Simulation summary

hexagonal Te₂W [P6₃/mmc] by HSE06+D3 (remark: without LO-TO splitting) -> highest Γ-point phonon frequency 264 cm-1
tetragonal Lu₂O₁₂W₃ [P-42₁m] by r2SCANh (remark: without LO-TO splitting) -> highest Γ-point phonon frequency 1033 cm-1
monoclinic O₇SnTi₃ [P2₁/m] by r2SCANh (remark: without LO-TO splitting) -> highest Γ-point phonon frequency 856 cm-1
SiB8O8F12 [P1] by r2SCAN meta-GGA (remark: without LO-TO splitting) -> highest Γ-point phonon frequency 1350 cm-1
rhombohedral B₄Be₃Na₆O₁₂ [R3c] by r2SCAN meta-GGA (remark: without LO-TO splitting) -> highest Γ-point phonon frequency 1380 cm-1
NaFePO4 [Pnma] by r2SCAN+U (remark: without LO-TO splitting) -> highest Γ-point phonon frequency 1120 cm-1
tetragonal ordered ReGa₀.₅Al₀.₅Si [P4mm] by HSEsol (remark: without LO-TO splitting) -> highest Γ-point phonon frequency 495 cm-1
triclinic As₄B₂GeO₁₃Si [P1] by HSE06 hybrid DFT (remark: without LO-TO splitting) -> highest Γ-point phonon frequency 1381 cm-1
orthorhombic Br₃CaCl₂Na [Pnma] by r2SCAN meta-GGA (remark: without LO-TO splitting) -> highest Γ-point phonon frequency 254 cm-1
monoclinic O₇PbTi₃ [Cm] by HSE06 hybrid DFT (remark: without LO-TO splitting) -> highest Γ-point phonon frequency 862 cm-1
orthorhombic O₂Ti [Pbcn] by HSE06 hybrid DFT (remark: without LO-TO splitting) -> highest Γ-point phonon frequency 839 cm-1; vs measured: O2Ti (rutile, P42/mnm): highest zone-centre phonon = 826 cm⁻¹ (Raman)
cubic CaLu₂O₄ [Fd-3m] by r2SCAN0 (remark: without LO-TO splitting) -> highest Γ-point phonon frequency 604 cm-1
monoclinic HfLi₂N₄W [Pc] by r2SCAN meta-GGA (remark: without LO-TO splitting) -> highest Γ-point phonon frequency 915 cm-1
triclinic FeMgO₇P₂ [P-1] by r2SCAN+U (remark: without LO-TO splitting) -> highest Γ-point phonon frequency 1171 cm-1
monoclinic Ag₃Li₂O₆Re [C2/m] by HSE06 hybrid DFT (remark: without LO-TO splitting) -> highest Γ-point phonon frequency 857 cm-1
orthorhombic F₄LuRb [Pmma] by r2SCAN meta-GGA (remark: without LO-TO splitting) -> highest Γ-point phonon frequency 476 cm-1